Calculated properties

Ce₂RhIn₈ (#123) was studied in r2SCAN, where its incompressibility equals 66 GPa. As measured, it has a bulk modulus of 71.4 GPa (tetragonal Ho2CoGa8 type, powder, 295 K, high-pressure x-ray diffraction).
Cu3(PO4)2·H2O (C2/c) was studied in r2SCAN, where its incompressibility equals 104 GPa.
Ca4Ga3Al (Pmm2) was studied in r2SCAN, where its incompressibility equals 37 GPa.
Ta2MnB2 (P4/mbm) was studied in r2SCAN, where its incompressibility equals 257 GPa.